First-principles data

We ran HSE06 on rhombohedral InGaO3 (space group #148) (-1.6% uniaxial strain along [1-100]) and found that its calculated Eg (direct) is 3.260 eV. Experimentally, unstrained InGaO3 (β-Ga2O3 type, C2/m) has a band gap of 3.3 eV (approximate). We ran HSE06 on an ultrathin sheet of CdBr2 (-0.75% biaxial strain in its plane) and found that its calculated Eg (direct) is 4.228 eV. We ran HSE06@PBE on monoclinic GeSiO4 (space group #9) (+2% biaxial strain in the (100) plane) and found that its calculated Eg (direct) is 6.592 eV. We ran TPSS on tetragonal PbCdI4 (space group #123) and found that its calculated Eg (direct) is 0.312 eV. We ran HSE06+D4 on rhombohedral Mg6ZnO7 (space group #166) (+2% uniaxial strain along [11-20]) and found that its calculated Eg (direct) is 5.276 eV. When tetragonal ScSr2NbO6 (space group #123) is calculated with GGA-PBEsol, the calculated Eg (direct) is 0.915 eV. When tetragonal Sc3Ge2N3O4 (space group #119) is calculated with HSE06, the calculated Eg (direct) is 3.345 eV. When A-type Y2O3 is calculated with r²SCAN, the calculated Eg (direct) is 5.059 eV. Experiment gives Y2O3 (Ia-3) a band gap of 5.6 eV (approximate). When rhombohedral Ge3Si5 (space group #160) is calculated with HSE06, the calculated Eg (direct) is 1.702 eV. When monoclinic GeSiN2O (space group #9) is calculated with GW (G₀W₀@PBE), the calculated Eg (direct) is 5.755 eV. We ran GGA-PBEsol on tetragonal Sr2ZrSnO6 (space group #123) (at 6 GPa) and found that its calculated Eg (direct) is 4.149 eV. When orthorhombic AlGaB2N4 (space group #38) (-2% uniaxial strain along [001]) is calculated with LDA, the calculated Eg (direct) is 3.071 eV. When β-GaN is calculated with GGA-PBEsol, the calculated Eg (direct) is 1.727 eV. As measured, it has a band gap of 3.3 eV (zincblende, 0 K). We ran mBJ on tetragonal Sr2ZrTiO6 (space group #123) and found that its calculated Eg (direct) is 3.494 eV. We ran HSE06@PBE on tetragonal Y2SiWO8 (space group #82) (+1.5% uniaxial strain along [001], other dimensions held) and found that its calculated Eg (direct) is 4.847 eV. When hexagonal BAs (space group #194) (+0.5% biaxial strain in the (0001) plane) is calculated with r²SCAN+rVV10 (remark: doubtful: the gap is so narrow that the bands may be crossed or inverted), the calculated Eg (direct) is 0.208 eV. Experimentally, unstrained BAs (zinc blende, F-43m) has a smallest direct gap of 4.12 eV (300 K, spectroscopic ellipsometry). When trigonal Mo4S5Se3 (space group #156) is calculated with GFN1-xTB (tight binding) (remark: doubtful: it relaxed to a cell whose proportions differ from the given one's by over 8%), the calculated Eg (direct) is 0.588 eV. We ran GGA-PBEsol on wurtzite GaP (-0.75% biaxial strain in the (0001) plane) and found that its calculated Eg (direct) is 1.321 eV. As measured, GaP (wurtzite, P63mc) has a band gap of 2.13 eV (nanostructure, 4 K). We ran revPBE on monoclinic GaAlO3 (space group #4) (+1.5% uniaxial strain along [100]) and found that its calculated Eg (direct) is 3.507 eV. When GaAlO3 (alloy, R-3c) is measured, the band gap is 6.45 eV (film, XPS energy-loss onset). When monoclinic LuScAl2O6 (space group #14) is calculated with PBE0+D3(BJ), the calculated Eg (direct) is 5.566 eV. When trigonal MgZn2O3 (space group #156) (P3m1 order with 33% unlike pairs) is calculated with PBE0, the calculated Eg (direct) is 3.609 eV. As measured, MgZn2O3 (alloy, P63mc) has a band gap of 3.99 eV (film, optical transmission). When tetragonal BaPbSr2Hf4O12 (space group #139) (-0.5% biaxial strain in the (001) plane) is calculated with GGA-PBEsol, the calculated Eg (direct) is 3.768 eV. When rhombohedral GaSc3O6 (space group #146) (+0.5% biaxial strain in the (0001) plane) is calculated with GW (G₀W₀@PBE), the calculated Eg (direct) is 6.447 eV. When Na2LiTlF6 (space group Fm-3m) is calculated with RPBE, the calculated Eg (direct) is 3.584 eV. When tetragonal KLaHf2O6 (space group #123) (at 3 GPa) is calculated with r²SCAN+D3(BJ)-ATM, the calculated Eg (direct) is 4.224 eV. We ran PW91 on In2GaAlO6 (space group R3) and found that its calculated Eg (direct) is 2.109 eV. We ran r²SCANh on trigonal GaAl2Sb2As (space group #156) and found that its calculated Eg (direct) is 0.385 eV. When cubic perovskite KNbO3 (+2% biaxial strain in the (001) plane) is calculated with HSE06@PBE, the calculated Eg (direct) is 3.957 eV. We ran HSE06@PBE on monoclinic Zn2SnGeN4 (space group #7) (at 5 GPa) and found that its calculated Eg (direct) is 2.142 eV. When hexagonal CdTe is calculated with GGA-PBE, the calculated Eg (direct) is 0.611 eV. When CdTe (P63mc) is measured, the band gap is 1.47 eV (film, UV-Vis absorption). We ran HSE06 on trigonal Hg2Cd4Se5Te (space group #156) (on the lattice of Hg2Zn4Se5Te) and found that its calculated Eg (direct) is 0.328 eV. When cubic HfO2 (space group #225) is calculated with GW (G₀W₀@PBEsol), the calculated Eg (direct) is 5.185 eV. In experiments on HfO2 (phase not stated), the smallest direct gap is 5.9 eV.